With r²SCAN+D3(BJ)-ATM, we obtain for ε-InSe a bulk modulus B0 of 26 GPa. As measured, InSe (3-layer polytype, R3m) has a bulk modulus of 24 GPa (single crystal, single-crystal X-ray diffraction under pressure).
With GGA-PBE, we obtain for cubic NiSi2 (space group Fm-3m) a bulk modulus B0 of 144 GPa.
With SevenNet-l3i5 (machine-learned potential), we obtain for monoclinic AgCrZrTe4 (space group P2/m) a bulk modulus B0 of 33 GPa.
Calculations on rhombohedral ordered Sn0.25Si0.75 (space group R-3m) (at the lattice parameters of GeSi3) with MACE-MPA-0 (machine-learned potential) yield a bulk modulus B0 of 118 GPa.
Calculations on cubic MnZn (space group Pm-3m) with MACE-MPA-0 (machine-learned potential) yield a bulk modulus B0 of 103 GPa.
Calculations on antifluorite Mg2Si with GGA-PBEsol yield a bulk modulus B0 of 57 GPa. In experiments on it, the bulk modulus is 55 GPa (Voigt average from measured stiffnesses).
Calculations on tetragonal RuCoNiSi6 (space group I4mm) with MACE-MPA-0 (machine-learned potential) yield a bulk modulus B0 of 173 GPa.
Calculations on pyrite-type PdSe2 (relaxed from the Pbca structure) with r²SCAN+rVV10 yield a bulk modulus B0 of 98 GPa.
Calculations on MnCoB8 (space group P2/m) with SevenNet-l3i5 (machine-learned potential) yield a bulk modulus B0 of 204 GPa.
With MACE-MPA-0 (machine-learned potential), we obtain for monoclinic HfZrGe2O8 (space group P2) a bulk modulus B0 of 162 GPa.
With MACE-MPA-0 (machine-learned potential), we obtain for hexagonal Nb3AlC2 (space group P63/mmc) a bulk modulus B0 of 218 GPa.
Calculations on cubic ZnSe with PET-OMat-S (machine-learned potential) yield a bulk modulus B0 of 56 GPa. Measurements on it find a bulk modulus of 64 GPa.
With PET-MAD-S 1.6 (machine-learned potential), we obtain for rhombohedral Ga4AlAs2Sb3 (space group R3m) a bulk modulus B0 of 55 GPa.
With GGA-PBEsol, we obtain for rhombohedral ScInO3 (space group R32) a bulk modulus B0 of 177 GPa.
With MACE-MPA-0 (machine-learned potential), we obtain for SiSn (space group Imm2) a bulk modulus B0 of 56 GPa.
Calculations on cubic CdTe2 (space group Pa-3) with GGA-PBEsol yield a bulk modulus B0 of 46 GPa.